DFT results

| formula | symmetry | system | method | compression modulus [GPa] | measured |
|---|---|---|---|---|---|
| fcc Pd | - | - | PBEsol | 204 | bulk modulus 180.8 GPa (fcc) |
| In4SbP3 | P-43m | - | PET-OMAD-S (machine-learned potential) | 57 | - |
| SbNbS4 | #187 | - | LDA | 61 | - |
| InLi | #221 | - | PBE | 31 | bulk modulus 46 GPa (β-brass type, high-pressure phase, zero-pressure value from compression data) |
| Sc3GaN4 | #123 | - | PET-OMat-S (machine-learned potential) | 190 | - |
| C15 Laves phase Rh2Ba | - | - | MACE-MPA-0 (machine-learned potential) | 91 | - |
| Al2ZnS2Se2 | #35 | - | SevenNet-0+D3(BJ) (machine-learned potential) | 50 | - |
| rock-salt GeSe | #225 | - | LDA | 68 | GeSe (Pnma): bulk modulus 37.9 GPa |
| ScTe | #225 | - | PBEsol | 72 | - |
| PbCs2O3 | #63 | - | PBEsol | 41 | - |
| Heusler TiRu2Al | Fm-3m | - | PBEsol | 229 | - |
| SnHfSi2O8 | #119 | - | MACE-MPA-0 (machine-learned potential) | 205 | - |
| Al3GaIn2P6 | #8 | - | PET-OMat-S (machine-learned potential) | 72 | - |
| Cr3PdN | Pm-3m | - | PET-OMat-S (machine-learned potential) | 151 | - |
| BaSeO4 | #216 | at the lattice parameters of BaSO4 | MACE-MPA-0 (machine-learned potential) | 76 | - |
| CdPd2Ti | #123 | - | MACE-MPA-0 (machine-learned potential) | 104 | - |